Simulation summary

Crystal  Space group  System  Theory  Remark  Result  observed
K2BeF4  Pnma  -  r²SCAN+rVV10  -  wavenumber of the lowest optical phonon at the Γ point 60 cm^-1; highest Γ-point phonon frequency including LO–TO splitting 910 cm^-1  -
Cs3SbS4  R3m  -  r²SCAN+rVV10  -  density 3.89 g/cm³; atomisation energy per atom 3.28 eV per atom  -
Rb2LiSc(BO3)2  P-3m1  -  r²SCAN, on the structure from HSE06  -  electronic contribution to the dielectric constant (r2SCAN) 3.09  -
HgIn2S4  Fd-3m  -  hybrid DFT (HSE06)  -  computed band gap 1.42 eV  band gap = 1.64 eV (300 K, optical transmission)
Sr2Pt2I  P63/mmc  -  r²SCAN+rVV10  the magnetic order is undecided  net magnetization 0.08 Bohr magnetons per atom  -
Mg6Pd  I4/mmm  -  DFT (r2SCAN)  -  net magnetization 0.00 Bohr magnetons per atom  -
Fr2SnBi2  Ibam  -  r²SCAN+rVV10  -  volume 50.4 Å3/atom  -
CaPdAl  Cmcm  -  DFT (r2SCAN)  -  net magnetization 0.00 Bohr magnetons per atom  -
orthorhombic KCdF3  Pnma  -  an independent-particle absorption spectrum (r²SCAN, shifted to HSE06's gap)  -  Δn at 589 nm 0.001; index of refraction at 589 nm 1.49; computed absorption onset relative to the band gap 1.46 eV  refractive index = 1.46 (at 589 nm)
MgSbAsO6  P312  -  DFT (PBE)  -  heat of formation -1.59 eV per atom  -
Ba2ScPaO6  I4/m  -  DFT (r2SCAN)  without LO-TO splitting  highest Γ-point phonon frequency 756 cm^-1  -
cubic RuTe2  -  element: Te  r²SCAN+rVV10, harmonic  -  lowest Γ-point optical phonon frequency (r2SCAN, negative if imaginary) 106 cm^-1; highest zone-centre mode frequency from r²SCAN, neglecting LO–TO splitting 234 cm^-1; lowest wavenumber of the cell-doubling phonons calculated with r2SCAN (negative if imaginary) 69 cm^-1; wavenumber of the largest imaginary mode at the r²SCAN level (written as negative, 0 if absent) 0 cm^-1; max. phonon freq. (r2SCAN) 244 cm^-1; r²SCAN mean phonon frequency 168 cm^-1  highest zone-centre phonon = 247 cm⁻¹ (single crystal, 80 K, far-infrared reflectance peak)